Simulation summary

compound & space group & system & theory & remark & result & experiment \\
\hline
CaSrZn & Pnma, orthorhombic & spin-orbit: if heavy & r2SCAN & - & electrical resistivity due to phonon scattering at 300 K along the least resistive direction 34.28 μΩ-cm; ratio of the resistivity along the least conductive direction to that along the most conductive 1.61; phonon-limited resistivity at 77 K from the Ziman formula (r2SCAN, including any spin-orbit correction) 9.40 μΩ-cm; phonon-limited TCR at 300 K (r2SCAN, including any SOC correction) 0.343 % per K; τ_Drude (300 K, r2SCAN, SOC-corrected where applicable) 10.6 fs; unscreened plasma frequency (r2SCAN, spin-orbit corrected where applicable) 3.24 eV & - \\
In2Ga3As3S3 & Pmm2 & - & r2SCAN & - & volume 24.9 Å³/atom & - \\
wolframite InO4Ta & P2/c, monoclinic & - & QSGW & - & smallest direct gap from quasiparticle self-consistent GW 7.08 eV & - \\
AlAsO4 & P3121 & - & G0W0 from r2SCAN (with r2SCAN's spin-orbit coupling added) & - & computed G0W0+SOC direct band gap 8.08 eV; computed energy difference between the lowest direct and fundamental quasiparticle gaps (G₀W₀ including spin–orbit coupling) 0.07 eV & - \\
ordered Mg0.2Zn0.8S(10-11) & P3m1, trigonal & - & r2SCAN & may be polar & surface energy per unit area 0.63 J/m² & - \\
CuIn3P2S2 & P-4m2, tetragonal & - & r2SCAN & - & κ_lat along the a axis at 300 K from the phonon Boltzmann equation in r2SCAN 8.78 W/m-K; κ_L along b at 300 K (r2SCAN, phonon BTE) 8.78 W/m-K; r2SCAN BTE lattice thermal conductivity along c at 300 K 6.64 W/m-K; cutoff MFP giving half of the total lattice thermal conductivity at 300 K by the BTE with the r2SCAN meta-GGA 150.6 nm; κ_L (avg., isotopically pure, 300 K, r2SCAN-BTE) 8.09 W/m-K; four-phonon contribution to the total scattering rate of heat-carrying phonons at 300 K (BTE, r2SCAN) 18.8 % & - \\
CsCrO3F & Cc & - & BSE on r2SCAN & - & O K-edge XLD 5.31 Mb; energy of the first O K-edge peak below the conduction band minimum (BSE) 4.9 eV & - \\
Cr2MgNb2S8 & Imm2, orthorhombic & - & HSE06 & - & computed direct band gap 1.27 eV & - \\
tolovkite (IrSSb) & P213, cubic & carriers: holes & HSE06 & - & non-SOC HSE06 hole mass m_h along the lowest-mass direction 0.46 m_e; hole mass m_h (max. over directions, HSE06 w/o SOC) 0.46 m_e; assured m*_DOS,h (HSE06, no SOC) 2.44 m_e; non-SOC HSE06 hole complexity factor 12.4; assured HSE06 complexity factor for holes without spin-orbit coupling 12.4; minimum vertical separation between the two highest valence bands near the VBM (HSE06 without SOC) 0.14 eV & - \\
clinokurchatovite (B2CaMgO5) & - & - & HSE06 & - & volume 10.2 Å³/atom & volume 10.21 Å³/atom (diffraction) \\
Mg2Nb2O8V & C2/c, monoclinic & - & r2SCAN+U & - & maximum on-site magnetic moment 2.16 μB; net magnetization 0.00 T; E(lowest non-FM order) − E(FM) -44 meV per magnetic atom & - \\
K2Te3 & Cmc21, orthorhombic & - & r2SCAN+rVV10 & - & volume 36.9 Å³/atom & K2Te3 (Pnma): volume 38.32 Å³/atom (diffraction) \\
smithsonite (ZnCO3) & R-3c & - & r2SCAN+rVV10 & - & enthalpy of formation -1.62 eV/atom & formation enthalpy -812.78 kJ/mol (298.15 K) \\
Cd4OSe3 & P-43m, cubic & - & HSE06 & - & computed direct band gap 0.78 eV; computed SOC-corrected band gap 0.67 eV; theoretical density 5.79 g/cm³; energy relative to competing phases 79 meV/atom & - \\
Mg2MnF6 & P42/mnm & temperature: 300, mass of: Mn, mass: 24.3 & Boltzmann equation in r2SCAN+U, with Mn's mass set to 24.3 & without scattering by spins & average lattice thermal conductivity at 300 K (BTE, r2SCAN+U) with the atomic mass of one element changed 11.37 W/m-K; lattice thermal conductivity along the most conductive direction at 300 K from the Boltzmann transport equation (r2SCAN+U, atomic mass of one element changed) 13.91 W/m-K; lowest directional κ_L at 300 K (r2SCAN+U, phonon BTE, one element's mass altered) 10.10 W/m-K; max/min anisotropy of κ_lat at 300 K from the r2SCAN+U phonon BTE with mass substitution on one element 1.38; isotopically pure κ_lat at 300 K (orientational average, phonon BTE, r²SCAN+U, mass substitution on one element) 11.47 W/m-K; κ_lat(300 K) along the a axis from the BTE with r2SCAN+U force constants and mass substitution on one element 10.10 W/m-K & - \\
CuIn3Sb2Te2 & P-4m2 & - & HSE06+D3 & - & enthalpy of formation -0.21 eV/atom & - \\
BSi3Zr5 & P63/mcm, hexagonal & - & r2SCAN & - & rigidity modulus 100 GPa; Young's modulus 242 GPa & - \\
ordered ZnSe0.25S0.75 & R3m, rhombohedral & - & r2SCAN+rVV10 & - & κ_lat along the a axis at 300 K from the phonon Boltzmann equation in r2SCAN 19.77 W/m-K; κ_L along b at 300 K (r2SCAN, phonon BTE) 19.77 W/m-K; r2SCAN BTE lattice thermal conductivity along c at 300 K 17.88 W/m-K; cutoff MFP giving half of the total lattice thermal conductivity at 300 K by the BTE with the r2SCAN meta-GGA 253.1 nm; κ_L (avg., isotopically pure, 300 K, r2SCAN-BTE) 20.18 W/m-K; four-phonon contribution to the total scattering rate of heat-carrying phonons at 300 K (BTE, r2SCAN) 16.0 % & - \\
Ag4Br5Cu & R3m, rhombohedral & - & HSE06 & with a line 94% as strong at 114 cm⁻¹ & frequency ω of the mode with the highest IR intensity at the HSE06 level 103 cm^-1 & - \\
baddeleyite-type NNbO & - & - & the Bethe-Salpeter equation for an X-ray absorption spectrum (on r2SCAN's bands) & - & N K-edge XANES first-peak cross section (BSE) 2.15 Mb & - \\
CaLiZn & C2/m, monoclinic & - & r2SCAN & - & R(58.4 nm) from TDDFT 0.10 %; R(30.4 nm) from TDDFT 0.50 %; attenuation length at a wavelength of 58.4 nm from time-dependent DFT 70.6 nm; attenuation length at a wavelength of 30.4 nm from time-dependent DFT 30.4 nm & - \\
In2STe2 & Imm2, orthorhombic & temperature: 600, bands: hse06, doping: 19 & Boltzmann transport at a constant relaxation time (r2SCAN's bands fitted to HSE06's, with spin-orbit coupling) & - & p-type Seebeck coefficient S (10¹⁹ cm⁻³, 600 K, CRTA) 351 μV K⁻¹; conductivity mass of holes (p = 10¹⁹ cm⁻³, T = 600 K) 0.64 m_e; N_v*K* (p-type, 10¹⁹ cm⁻³, 600 K) 1.3; maximum p-type power factor at 600 K (τ = 10 fs) 25.6 μW/(cm K²); peak thermoelectric power factor (PF) for holes along the most favourable axis at 600 K with a constant relaxation time of 10 fs 28.1 μW/(cm K²); peak σS² along the most favourable axis relative to σS² along the least favourable axis at equal p-type doping (600 K) 1.2 & - \\
chalcopyrite As2BeSn & - & - & r2SCAN+rVV10 & - & enthalpy of formation -0.26 eV/atom & - \\
K3SbTe3 & P213 & - & HSE06 & - & computed bandgap 2.42 eV & - \\